Computed values

DFT (PBE) run on monoclinic Lu2TaPO8 (Cm, #8) finished: mass per unit volume = 8.223 g/cc, mean nearest-neighbor separation = 1.878 angstrom, lattice parameter a = 14.80 angstrom, length of lattice vector b = 3.694 angstrom, unit-cell edge length c = 5.107 angstrom, β (conventional cell) = 93.66 deg
DFT (PBE) run on orthorhombic Mg2CuZnO4 (Amm2, #38) finished: mass per unit volume = 3.942 g/cc, mean nearest-neighbor separation = 1.958 angstrom, lattice parameter a = 3.302 angstrom, length of lattice vector b = 7.879 angstrom, unit-cell edge length c = 7.822 angstrom, mean distance d_avg of the 4 nearest atoms from the Cu site = 2.005 angstrom
DFT (PBE) run on Mg7CdO8 (P2/m) finished: mass per unit volume = 4.203 g/cc, mean nearest-neighbor separation = 2.130 angstrom, lattice parameter a = 5.304 angstrom, length of lattice vector b = 3.052 angstrom, unit-cell edge length c = 10.18 angstrom, β (conventional cell) = 100.0 deg
DFT (PBE) run on cubic MgTlH3 (Pm-3m, #221), +3% biaxial strain parallel to (110) finished: mass per unit volume = 5.571 g/cc, mean nearest-neighbor separation = 2.203 angstrom, shortest Tl–neighbor distance in the first coordination shell = 2.822 angstrom, longest Tl bond length in the first coordination shell = 2.942 angstrom, strain component in the direction normal to (110) = -1.187 %
DFT (PBEsol) run on tetragonal Ru3Co2Ni3 (P-4m2, #115) finished: mass per unit volume = 10.73 g/cc, mean nearest-neighbor separation = 2.521 angstrom, lattice parameter a = 3.569 angstrom, unit-cell edge length c = 7.254 angstrom, mean distance d_avg of the 12 nearest atoms from the Ru site = 2.542 angstrom
DFT (PBEsol) run on trigonal Ba4AlGa3Si4H4 (P3m1, #156) finished: mass per unit volume = 4.681 g/cc, mean nearest-neighbor separation = 2.127 angstrom, lattice parameter a = 8.523 angstrom, unit-cell edge length c = 5.085 angstrom, mean distance d_avg of the 3 nearest atoms from the Ba site = 2.534 angstrom
PBE+D3(BJ) run on orthorhombic AgLi3O8 (Amm2, #38) finished: mass per unit volume = 3.158 g/cc, mean nearest-neighbor separation = 1.803 angstrom, lattice parameter a = 6.776 angstrom, length of lattice vector b = 2.968 angstrom, unit-cell edge length c = 13.42 angstrom, mean distance d_avg of the 4 nearest atoms from the Li site = 2.040 angstrom
DFT (PBE) run on rock-salt lanthanum monosulphide, +1% biaxial strain parallel to (001) finished: mass per unit volume = 5.495 g/cc, mean nearest-neighbor separation = 2.932 angstrom, shortest La–neighbor distance in the first coordination shell = 2.932 angstrom, longest La bond length in the first coordination shell = 2.968 angstrom, strain component in the direction normal to (001) = -0.235 % [measured: unstrained LaS (cubic, Fm-3m): density 5.75 g/cm³]
r2SCAN meta-GGA run on cubic Sr2InVO6 (Fm-3m, #225) finished: mass per unit volume = 5.726 g/cc, mean nearest-neighbor separation = 2.085 angstrom, lattice parameter a = 7.973 angstrom, mean distance d_avg of the 6 nearest atoms from the V site = 1.870 angstrom
rev-vdW-DF2 run on monoclinic Ge4SSe3 (Pm, #6) finished: mass per unit volume = 5.057 g/cc, mean nearest-neighbor separation = 2.541 angstrom, lattice parameter a = 4.389 angstrom, length of lattice vector b = 3.838 angstrom, unit-cell edge length c = 10.90 angstrom, β (conventional cell) = 90.33 deg
r2SCAN+rVV10 run on InBP2 (P-3m1) finished: mass per unit volume = 4.605 g/cc, mean nearest-neighbor separation = 2.360 angstrom, lattice parameter a = 3.162 angstrom, unit-cell edge length c = 15.62 angstrom, mean distance d_avg of the 6 nearest atoms from the In site = 3.057 angstrom
DFT (PBEsol) run on Heusler LiAg2In (Fm-3m, #225) finished: mass per unit volume = 8.146 g/cc, mean nearest-neighbor separation = 2.817 angstrom, lattice parameter a = 6.505 angstrom, mean distance d_avg of the 8 nearest atoms from the In site = 2.817 angstrom [measured: a = 6.57 Å (290 K, X-ray powder diffraction)]
DFT (PBEsol) run on orthorhombic Ag3Cu2NiPb2 (Amm2, #38) finished: mass per unit volume = 11.21 g/cc, mean nearest-neighbor separation = 2.685 angstrom, lattice parameter a = 4.388 angstrom, length of lattice vector b = 5.753 angstrom, unit-cell edge length c = 10.84 angstrom, mean distance d_avg of the 12 nearest atoms from the Pb site = 2.965 angstrom
DFT-LDA run on Tl2VCS (P-6m2), spins alternating (10-10) planes finished: mass per unit volume = 8.934 g/cc, mean nearest-neighbor separation = 2.421 angstrom
DFT (PBE) run on orthorhombic Pd5Pb3 (Pbam, #55) finished: mass per unit volume = 12.23 g/cc, mean nearest-neighbor separation = 2.794 angstrom, lattice parameter a = 5.841 angstrom, length of lattice vector b = 11.17 angstrom, unit-cell edge length c = 4.804 angstrom, mean distance d_avg of the 12 nearest atoms from the Pb site = 3.116 angstrom
DFT (PBE) run on cubic CdCuAl4O8 (F-43m, #216), +2% biaxial strain parallel to (001) finished: mass per unit volume = 4.675 g/cc, mean nearest-neighbor separation = 1.945 angstrom, shortest Cu–neighbor distance in the first coordination shell = 2.037 angstrom, longest Cu bond length in the first coordination shell = 2.037 angstrom, strain component in the direction normal to (001) = -2.920 %
DFT (PBEsol) run on tetragonal CuAl (P4/mmm, #123) finished: mass per unit volume = 5.832 g/cc, mean nearest-neighbor separation = 2.563 angstrom, lattice parameter a = 2.865 angstrom, unit-cell edge length c = 3.140 angstrom, mean distance d_avg of the 12 nearest atoms from the Cu site = 2.664 angstrom [measured: CuAl (body-centered orthorhombic): density 5.13 g/cm³]
DFT (PBEsol) run on Cs2SiS4 (C2/m) finished: mass per unit volume = 3.252 g/cc, mean nearest-neighbor separation = 2.491 angstrom, lattice parameter a = 14.52 angstrom, length of lattice vector b = 7.270 angstrom, unit-cell edge length c = 9.712 angstrom, β (conventional cell) = 122.8 deg
DFT (PBEsol) run on cubic Pb2SSe (Fd-3m, #227) finished: mass per unit volume = 8.067 g/cc, mean nearest-neighbor separation = 2.982 angstrom, lattice parameter a = 12.01 angstrom
DFT (PBEsol) run on wolframite-type ScTaO4 (P2/c) finished: mass per unit volume = 6.950 g/cc, mean nearest-neighbor separation = 1.951 angstrom, lattice parameter a = 4.797 angstrom, length of lattice vector b = 5.671 angstrom, unit-cell edge length c = 5.093 angstrom, β (conventional cell) = 91.41 deg
DFT (PBEsol) run on tetragonal Ti2NiSi (I-4m2, #119) finished: mass per unit volume = 5.590 g/cc, mean nearest-neighbor separation = 2.540 angstrom, lattice parameter a = 3.592 angstrom, unit-cell edge length c = 8.406 angstrom, mean distance d_avg of the 12 nearest atoms from the Ti site = 2.689 angstrom
r2SCAN meta-GGA run on tetragonal BaPbZr2O6 (P4mm, #99) finished: mass per unit volume = 7.034 g/cc, mean nearest-neighbor separation = 2.207 angstrom, lattice parameter a = 4.179 angstrom, unit-cell edge length c = 8.422 angstrom, mean distance d_avg of the 6 nearest atoms from the Zr site = 2.098 angstrom
DFT (PBE) run on cubic CrSe (chromium monoselenide) (F-43m, #216) finished: mass per unit volume = 4.440 g/cc, mean nearest-neighbor separation = 2.515 angstrom, lattice parameter a = 5.808 angstrom, minimum Cr–neighbor distance d_min = 2.515 angstrom [measured: CrSe (P63/mmc): density 6.1 g/cm³]
DFT (PBEsol) run on Y2GaAlAs4 (Cm) finished: mass per unit volume = 4.281 g/cc, mean nearest-neighbor separation = 2.538 angstrom, lattice parameter a = 16.05 angstrom, length of lattice vector b = 4.226 angstrom, unit-cell edge length c = 7.303 angstrom, β (conventional cell) = 116.0 deg
DFT (PBE) run on tetragonal Mn2CuAgIn8 (P422, #89) finished: mass per unit volume = 7.797 g/cc, mean nearest-neighbor separation = 2.822 angstrom, lattice parameter a = 6.681 angstrom, unit-cell edge length c = 5.725 angstrom, mean distance d_avg of the 10 nearest atoms from the Ag site = 2.904 angstrom
DFT (PBE) run on rhombohedral RhAl4 (R-3m, #166) finished: mass per unit volume = 4.451 g/cc, mean nearest-neighbor separation = 2.656 angstrom, lattice parameter a = 2.918 angstrom, mean distance d_avg of the 6 nearest atoms from the Rh site = 2.550 angstrom
DFT (PBE) run on tetragonal FeYAsS (P4/nmm, #129), ferromagnetic (110) sheets with alternating magnetization finished: mass per unit volume = 5.308 g/cc, mean nearest-neighbor separation = 2.546 angstrom
DFT (PBEsol) run on HfZr3S8 (Pmm2) finished: mass per unit volume = 4.920 g/cc, mean nearest-neighbor separation = 2.528 angstrom, lattice parameter a = 4.360 angstrom, length of lattice vector b = 8.712 angstrom, unit-cell edge length c = 6.298 angstrom, average distance from the S site to the atoms in its nearest-neighbour shell = 2.800 angstrom
DFT-LDA run on orthorhombic BiSeBr (bismuth selenide bromide) (Pnma, #62) finished: mass per unit volume = 7.312 g/cc, mean nearest-neighbor separation = 2.842 angstrom, lattice parameter a = 8.000 angstrom, length of lattice vector b = 4.055 angstrom, unit-cell edge length c = 10.30 angstrom, mean distance d_avg of the 2 nearest atoms from the Br site = 3.043 angstrom [measured: density 6.94 g/cm³ (298 K, X-ray), a = 8.214, b = 4.108, c = 10.477 Å (powder XRD, on the paper's own axes)]
DFT (PBEsol) run on orthorhombic NbZrTi2O8 (Pmm2, #25) finished: mass per unit volume = 5.530 g/cc, mean nearest-neighbor separation = 1.969 angstrom, lattice parameter a = 3.459 angstrom, length of lattice vector b = 3.477 angstrom, unit-cell edge length c = 10.18 angstrom, mean distance d_avg of the 4 nearest atoms from the Nb site = 1.967 angstrom
DFT (PBEsol) run on YRh2Si2 (I4/mmm) finished: mass per unit volume = 7.296 g/cc, mean nearest-neighbor separation = 2.517 angstrom, lattice parameter a = 4.013 angstrom, unit-cell edge length c = 9.916 angstrom, mean distance d_avg of the 4 nearest atoms from the Rh site = 2.375 angstrom [measured: a = 4.018, c = 9.897 Å (powder, X-ray diffraction)]
DFT (PBEsol) run on cubic Co2MnTi (Fm-3m, #225) finished: mass per unit volume = 7.713 g/cc, mean nearest-neighbor separation = 2.489 angstrom, lattice parameter a = 5.749 angstrom, mean distance d_avg of the 8 nearest atoms from the Ti site = 2.489 angstrom